[PBEsol] TiNi5Cu2 [I4/mmm], -0.8% biaxial strain in the (001) plane (remark: doubtful: the average over energy may be far from the value at the Fermi level itself, and can even change the other way): DOS near EF (about ±0.2 eV) = 0.716 states/eV per atom
[EAM (force field)] Co4Ag [R-3m]: volume = 12.5 Å^3/atom
[GW (G₀W₀@HSE06)] SrCF [C2/m], -4.5% biaxial strain in the (001) plane: calculated min. direct gap = 6.959 eV
[PBEsol] ε-Fe3Ge, under biaxial strain of -2.4% in the (0001) plane: volume = 11.1 Å^3/atom; vs measured: unstrained Fe3Ge (P63/mmc): volume = 12.21 Å³/atom (diffraction)
[HSE06+D3(BJ)] Lu2Br5 [P21/m, monoclinic], under uniaxial strain of +3% in the [010] direction, other dimensions fixed: E_strain = 5.565 meV atom⁻¹, σ (uniaxial, tension positive) = 2.114 GPa
[r2SCAN+rVV10] Ni4CuSn2Sb [I4/mmm, tetragonal]: ΔEf = 0.27 eV per atom
[HSE06+D3] C3H20N4Se10 [Fmm2], on the lattice of C3H20N4S10: me* = 0.84 mₑ
[r2SCAN+D3(BJ)] HfMoSe4 [Cm, monoclinic]: DOS near EF (about ±0.2 eV) = 0.524 states/eV per atom